First-principles data

## VTiSiC<sub>3</sub> (space group P3m1, #156), +2.4% shear strain between [11-20] and [1-100]
PBEsol results
density of states within about 0.2 eV of the Fermi level: 0.430 states/eV per atom
energy relative to the unstrained cell: 2.051 meV/atom
shear stress: 2.425 GPa

## CaRhNiSi<sub>2</sub> (space group I-4m2, #119), +2.4% uniaxial strain along [110], other dimensions held
SevenNet-l3i5 (machine-learned potential) results
energy relative to the unstrained cell: 4.574 meV/atom
uniaxial stress, positive in tension: 3.570 GPa

## KBrF<sub>2</sub> (space group P6<sub>3</sub>/mmc, #194)
BLYP results
hole mass (harmonic mean over directions): 2.610 m_e
shear modulus (Hill average): 3.46 GPa
Young's modulus (Hill average): 9.75 GPa
elastic constant C11: 23.18 GPa
elastic constant C12: 11.20 GPa

## MgZr4Ag (space group P4/mmm)
SevenNet-l3i5 (machine-learned potential) results
remark: without LO-TO splitting
highest zone-center phonon: 237 cm⁻¹

## Ti<sub>2</sub>Ge (space group I4/mmm, #139)
mBEEF results
theoretical band gap: 0.00 eV

## Sr<sub>2</sub>AlNbO<sub>6</sub> (space group I4/m, #87)
LDA results
volume: 11.4 Å³ per atom

## Ag<sub>4</sub>Sn (space group C2/m, #12)
PBEsol results
theoretical band gap: 0.00 eV

## Ba2Y2O5 (space group C2/m)
HSE06 results
theoretical band gap: 4.38 eV

## Cs2RbNa3As2 (space group R-3m)
HSE06 results
volume: 40.4 Å³ per atom

## HfZrCTe (space group P6<sub>3</sub>mc, #186)
PBEsol results
elastic constant C33: 286.5 GPa
elastic constant C44: 124.1 GPa
Poisson's ratio (Hill average): 0.222
longitudinal speed of sound in a polycrystal: 5.446 km/s
transverse speed of sound in a polycrystal: 3.256 km/s
elastic Debye temperature: 414.4 K

## Cu2Ga2Se3S (space group C2), at 1 GPa
GW (G0W0 from HSE06) results
theoretical band gap: 1.59 eV
measured: CuGaS0.5Se1.5 (alloy, I-42d) at ambient pressure: band gap = 1.87 eV (experimental value quoted from Samanta)

## Sc2IrAg (space group Fm-3m), on the lattice of Sc2IrCu
PBEsol results
density of states within about 0.2 eV of the Fermi level: 0.581 states/eV per atom
mean Fermi velocity: 4.820 10⁵ m/s
Drude plasma energy (mean over directions): 4.804 eV
resistivity times mean free path, ρλ (mean over directions): 11.67 10⁻¹⁶ Ω m²